Within DFT (r2SCAN), RhCu2Al4 (space group I4/mmm) is found to have a lattice constant a of 5.812 Å, a lattice constant c of 5.988 Å, a density of 5.549 g/cm³ and a mean distance to the nearest neighbour of 2.542 Å. Within DFT-PBEsol, Y$_{2}$PdAg (space group P4/mmm, no. 123) is found to have a calculated band gap of 0.00 eV. Within hybrid DFT (HSE06), SnB$_{2}$TiS$_{6}$ (space group R$\bar{3}$, no. 148) (ε$_{biax}$ = +1% in the (0001) plane) (remark: without LO-TO splitting) is found to have a top optical phonon of 822 cm-1. Within DFT (LDA), BaAuH$_{3}$ (space group R3m, no. 160) is found to have a volume of 14.7 Å³/atom. Pt2RhAuZn2 (space group I4/mmm) was studied in DFT (r2SCAN), where its density equals 15.53 g/cm³, its mean distance to the nearest neighbour equals 2.639 Å, its lattice constant a equals 4.086 Å, its lattice constant c equals 21.02 Å, its mean distance from Pt to its 12 nearest neighbours equals 2.752 Å and its mean distance from Rh to its 12 nearest neighbours equals 2.773 Å. Within DFT (r2SCAN), Na$_{2}$K$_{3}$Br$_{5}$ (space group C2/m, no. 12) (in the unit cell of Na$_{2}$Tl$_{3}$Br$_{5}$) is found to have a mean distance to the nearest neighbour of 3.115 Å and a mean distance from the K site to its 6 nearest neighbours of 3.272 Å. Within DFT (r2SCAN), Hf2SnGeO8 (space group Cmm2) is found to have an energy of formation of -2.74 eV/atom. delafossite YCuO$_{2}$ (space group R$\bar{3}$m, no. 166) was studied in mBJ, where its calculated band gap equals 2.74 eV. When YCuO2 (phase not stated) is measured, the optical gap is 3.5 eV. Within PET-OMAD-S (machine-learned potential), TaSe$_{2}$ (space group P6$_{3}$/mmc, no. 194) is found to have a volume of 24.4 Å³/atom. As measured, it has a volume of 21.58 Å³/atom (diffraction). Within hybrid DFT (HSE06), Y$_{5}$InN$_{6}$ (space group P2/m, no. 10) (ε$_{biax}$ = +0.8% in the (010) plane) is found to have a lattice constant a of 5.987 Å, a lattice constant b of 3.417 Å, a lattice constant c of 8.431 Å, a density of 6.195 g/cm³, a mean distance to the nearest neighbour of 2.411 Å and a shortest distance from Y to its first shell of neighbours of 2.404 Å. Cs2Ca2PAs (space group P4mm) was studied in SOGGA11-X, where its calculated band gap equals 3.61 eV. Gd$_{2}$Mn$_{2}$Si$_{5}$Ge (space group Amm2, no. 38) was studied in DFT-PBEsol, where its volume equals 16.3 Å³/atom. InAlP$_{2}$ (space group P$\bar{4}$m2, no. 115) (ε$_{biax}$ = +3% in the (100) plane) was studied in PET-MAD-S 1.6 (machine-learned potential), where its energy relative to the unstrained cell equals 18.21 meV/atom and its mean in-plane stress, positive in tension equals 4.153 GPa. Within DFT (r2SCAN), K2Li2Cd2Se3S (space group C2) is found to have a mean distance from the K site to its 20 nearest neighbours of 3.925 Å. Sn$_{6}$SiC (space group P3m1, no. 156) (ε$_{biax}$ = +0.75% in the (0001) plane) was studied in hybrid DFT (HSE06), where its density of states within about 0.2 eV of the Fermi level equals 0.185 states/eV per atom, its energy relative to the unstrained cell equals 1.074 meV/atom and its mean in-plane stress, positive in tension equals 0.795 GPa. Within DFT-PBEsol, SrCa$_{2}$S$_{3}$ (space group P$\bar{3}$m1, no. 164) (remark: without LO-TO splitting) is found to have a top optical phonon of 308 cm-1. Cd3Se2Te (space group P3m1) (+3% biaxial strain in the (0001) plane, other dimensions held) was studied in DFT-PBEsol (remark: without LO-TO splitting), where its top optical phonon equals 177 cm-1. MgAl$_{2}$S$_{4}$ (space group R$\bar{3}$m, no. 166) was studied in BEEF-vdW, where its volume equals 21.6 Å³/atom. When MgAl2S4 (Pnma) is measured, the volume is 19.10 Å³/atom (diffraction). Within DFT (LDA), ZnSiN2 (space group I-42d) is found to have a hole mass (harmonic mean over directions) of 1.173 m_e, a shear modulus (Hill average) of 124.2 GPa, a Young's modulus (Hill average) of 315.2 GPa, an elastic constant C11 of 333.4 GPa and an elastic constant C12 of 167.0 GPa. MnAlSn (space group Pnma) (+0.8% biaxial strain in the (001) plane) was studied in hybrid DFT (HSE06), where its lowest optical phonon at the zone centre (negative if imaginary) equals 96.00 cm⁻¹. Within PET-OMAD-S (machine-learned potential), CdGaSbSe (space group R3m, no. 160) is found to have an energy of formation of -0.34 eV/atom. LaAu$_{2}$Si$_{2}$ (space group I4/mmm, no. 139) was studied in HSEsol, where its density of states within about 0.2 eV of the Fermi level equals 0.204 states/eV per atom. Ru$_{2}$N (space group R$\bar{3}$m, no. 166) (pressurized to 8 GPa) was studied in SCAN+rVV10, where its density of states within about 0.2 eV of the Fermi level equals 1.010 states/eV per atom and its mean Fermi velocity equals 4.541 10⁵ m/s. Al5NAs4 (space group Imm2) (on the lattice of Ga5NAs4) was studied in PET-OMat-S (machine-learned potential) (remark: without LO-TO splitting), where its top optical phonon equals 615 cm-1.